Compound; Space group; Case; Method; Remark; Result; observed
CuInSnS4 thiospinel; No. 74; -; DD-r2SCANH; -; "calculated widest gap near the Fermi level 1.228 eV; calculated gap between filled and empty levels 1.228 eV"; CuInSnS4 (alloy, Fd-3m): band gap 1.58 eV (80 K, photoluminescence)
HfS3; P21/m; -; MGGAC; -; "calculated widest gap near the Fermi level 1.740 eV; calculated gap between filled and empty levels 1.740 eV"; optical gap 2.8 eV (ZrSe3 type, optical absorption)
In4GaAl2As7; Cm; -; r2SCAN; -; "calculated widest gap near the Fermi level 0.766 eV; calculated gap between filled and empty levels 0.766 eV"; -
rutile SnO2; -; substitutional Zn impurity at the Sn site, substitution level 1/8; HSE06; -; "calculated widest gap near the Fermi level 2.206 eV; calculated gap between filled and empty levels 0.157 eV; net spin moment of the cell 2 μB; largest spin moment on one atom 0.290 μB"; undoped SnO2 (P42/mnm): band gap 3.6 eV (bulk)
MnPt3O6; No. 65; -; HSEsol; not the ground state; "calculated widest gap near the Fermi level 1.156 eV; calculated gap between filled and empty levels 1.156 eV; largest spin moment on one atom 4.463 μB"; -
CsPbCl2Br; No. 65; -; r2SCAN; -; "calculated widest gap near the Fermi level 2.374 eV; calculated gap between filled and empty levels 2.374 eV"; CsPbCl2Br (alloy, Pnma): band gap 2.88 eV
Rb3AuBr2; No. 139; -; PBEsol; -; "calculated widest gap near the Fermi level 2.875 eV; calculated gap between filled and empty levels 2.875 eV"; -
MgCdZn2Se4; No. 156; neutral Cd-on-Mg antisite, 32-atom supercell; HSE06; -; "calculated widest gap near the Fermi level 2.031 eV; calculated gap between filled and empty levels 2.031 eV"; -
Sr2SnO4; No. 138; substitutional C impurity at the O site (site 1 of 3), substitution level 1/16; HSE06; -; "calculated widest gap near the Fermi level 1.790 eV; calculated gap between filled and empty levels 1.790 eV; net spin moment of the cell 2 μB; largest spin moment on one atom 1.224 μB"; undoped Sr2SnO4 (Cmce): optical gap 4.6 eV (roughly, at an unstated temperature, by optical absorption)
Ge6S3SeTe2; No. 1; -; HSE03; -; "calculated widest gap near the Fermi level 0.312 eV; calculated gap between filled and empty levels 0.312 eV"; -
GeSe2; No. 122; substitutional Pd impurity at the Ge site, substitution level 1/16; r2SCANh; doubtful; calculated widest gap near the Fermi level 0.886 eV; undoped GeSe2 (amorphous): optical gap 2.2 eV (optical absorption)
MgCd4Zn3S8; No. 156; substitutional Sb impurity at the S site (site 5 of 8), substitution level 1/24; r2SCAN; -; "calculated widest gap near the Fermi level 0.602 eV; calculated gap between filled and empty levels 0.000 eV"; -
Be3Zn4Te7; No. 160; neutral Te-site vacancy (site 5 of 7), 42-atom supercell; TPSSh; -; "calculated widest gap near the Fermi level 1.465 eV; calculated gap between filled and empty levels 1.465 eV"; -
LiCoPO4; No. 15; neutral P-on-Co antisite, 42-atom supercell; HSE06; doubtful; calculated widest gap near the Fermi level 1.584 eV; undoped LiCoPO4 (Pnma): optical gap 4.6 eV (powder, main absorption edge in diffuse reflectance)
HgZnS2; No. 6; neutral Zn-on-Hg antisite (site 3 of 3), 24-atom supercell; r2SCAN0; -; "calculated widest gap near the Fermi level 2.511 eV; calculated gap between filled and empty levels 2.511 eV"; -
GeSi7; No. 115; neutral interstitial Ge, 64-atom supercell; PBEsol; -; "calculated widest gap near the Fermi level 0.402 eV; calculated gap between filled and empty levels 0.000 eV"; -
Mg3Se2Te; No. 9; -; SOGGA11-X; -; "calculated widest gap near the Fermi level 5.081 eV; calculated gap between filled and empty levels 5.081 eV"; -
Ag2PdO2; No. 12; -; RS-DDH; -; "calculated widest gap near the Fermi level 1.199 eV; calculated gap between filled and empty levels 1.199 eV"; -
CsGaS3; No. 14; -; evGW@r2SCAN; -; "calculated widest gap near the Fermi level 5.266 eV; calculated gap between filled and empty levels 5.266 eV"; optical gap 2.78 eV (at an unstated temperature, by diffuse reflectance spectroscopy, on a powder)
Rb2NaAsF6; No. 225; neutral As-site vacancy, 40-atom supercell; sX-LDA; -; "calculated widest gap near the Fermi level 2.435 eV; calculated gap between filled and empty levels 1.881 eV; net spin moment of the cell 1 μB; largest spin moment on one atom 0.273 μB"; -
MgCdZn4S6; No. 160; -; LDA; -; "calculated widest gap near the Fermi level 1.569 eV; calculated gap between filled and empty levels 1.569 eV"; -
Ti2Pd2InSb; No. 43; substitutional Cd impurity at the In site, substitution level 1/4; r2SCAN; -; "calculated widest gap near the Fermi level 0.372 eV; calculated gap between filled and empty levels 0.000 eV"; -
Cs2IrF2Br4; No. 12; substitutional Al impurity at the Ir site, substitution level 1/4; vdW-DF2; -; "calculated widest gap near the Fermi level 1.380 eV; calculated gap between filled and empty levels 0.000 eV"; -
In6Ga2Se7S; No. 156; -; mBEEF; -; "calculated widest gap near the Fermi level 0.854 eV; calculated gap between filled and empty levels 0.854 eV"; -